First-principles data

MgRh5 in R32, No. 155 (at 3 GPa) was studied in DFT-r2SCAN, where its cell volume per atom equals 14 Å³ per atom.

Lu6TeO12 in R-3, No. 148 was studied in DFT-r2SCAN, where its cell volume per atom equals 13 Å³ per atom.

Within DFT-HSE06, ordered Cs0.5Rb0.5BrF in I4mm, No. 107 is found to have a cell volume per atom of 30 Å³ per atom.

Zr2SSeTe2 in P3m1 (at 1 GPa) was studied in r2SCAN+D3(BJ), where its cell volume per atom equals 27 Å³ per atom.

Within SevenNet-l3i5 (machine-learned potential), ordered CoAlSi0.5Ge0.5 in Imma, No. 74 is found to have a cell volume per atom of 14 Å³ per atom.

NaLiSe in F-43m, No. 216 was studied in DFT-HSE06, where its cell volume per atom equals 22 Å³ per atom.

As measured, unstrained Nb (Im-3m) has a volume of 17.98 Å³/atom (diffraction). Within SG4, Nb in Im-3m (-2% biaxial strain in the (001) plane) is found to have a cell volume per atom of 17 Å³ per atom.

Nb4ZnC2P in P-6m2, No. 187 was studied in optB86b-vdW, where its cell volume per atom equals 14 Å³ per atom.

Within HSE12s, TaNiSi in F-43m, No. 216 (at 5 GPa) is found to have a cell volume per atom of 14 Å³ per atom.

MnAl5 in P-62m, No. 189 (+0.5% biaxial strain in the (0001) plane) was studied in SCAN, where its cell volume per atom equals 14 Å³ per atom.

PdAl4Si in R-3m, No. 166 was studied in DFT-PBEsol, where its cell volume per atom equals 17 Å³ per atom.

Within DFT-r2SCAN, Al2B5N6P in R3m, No. 160 (+1.5% biaxial strain in the (0001) plane) is found to have a cell volume per atom of 8 Å³ per atom.